First-principles data

## Cd2ZnCl6, sheet
LDA results
minimum optical phonon frequency ω_min at the Γ point (imaginary modes negative): 40.84 cm⁻¹

## perovskite CdCsF3, (001) plane strained biaxially by +2%
HSE06@PBE results
calculated bandgap energy: 5.21 eV

## ordered Sc0.5Ga0.5N (P3m1)
LDA (VWN) results
electron band mass: 0.22 mₑ

## ordered Sn0.5Ge0.5 (Pmma), strained +2.25% in shear between [100] and [010]
PBE+D3 results
remark: without LO-TO splitting
highest optical phonon frequency at Γ: 221 cm⁻¹

## Ti4CN (I-4m2)
PBE results
formation energy: -0.98 eV/atom

## HgRu3C (Pm-3m), -2% strain applied along the [110] axis
r2SCAN results
remark: doubtful
spin polarisation near the Fermi level: -10.87 %
highest spin moment of any atom: 0.756 μ_B

## MoTi2N3 (P-3m1), external pressure of 10 GPa
PBEsol results
length of lattice vector a: 2.926 Å
c lattice constant: 7.427 Å
calculated density: 7.049 g/cm^3
mean nearest-neighbor separation: 2.082 Å
shortest N–X distance (X in the first shell): 2.065 Å
longest N bond length in the first coordination shell: 2.141 Å

## Sn2Sb2Se5 (Cm), -2% strain applied along the [100] axis
HSE06 results
calculated bandgap energy: 0.00 eV

## zinc-blende AlN, (111) plane strained biaxially by +2%
vdW-DF-C09 results
atomic volume: 11.0 Å^3/atom
experimental value: unstrained AlN (P63mc): volume = 10.43 Å³/atom (diffraction)

## L12 AuAg3 (Pm-3m)
EAM (force field) results
atomic volume: 16.8 Å^3/atom

## Zr2P (P-62m)
AM05 results
calculated bandgap energy: 0.00 eV

## RuBr3, 2D sheet
PBEsol results
remark: without LO-TO splitting
highest optical phonon frequency at Γ: 246 cm⁻¹

## δ′-Al3Li, strained +2.25% in shear between [001] and [110]
PBE results
remark: without LO-TO splitting
highest optical phonon frequency at Γ: 375 cm⁻¹

## CoRu3Mo2 (Cm), +0.8% strain applied along the [010] axis
SevenNet-l3i5 (machine-learned potential) results
atomic volume: 14.2 Å^3/atom

## ordered Sn0.25Ge0.75Se, 2D sheet
rSCAN results
remark: doubtful: it relaxed to a cell whose proportions differ from the given one's by over 8%
ionization potential (IP): 4.93 eV

## ordered CuGa0.5Al0.5Se2 (I-4), -1.5% strain applied along the [100] axis
PET-OMAD-S (machine-learned potential) results
atomic volume: 21.3 Å^3/atom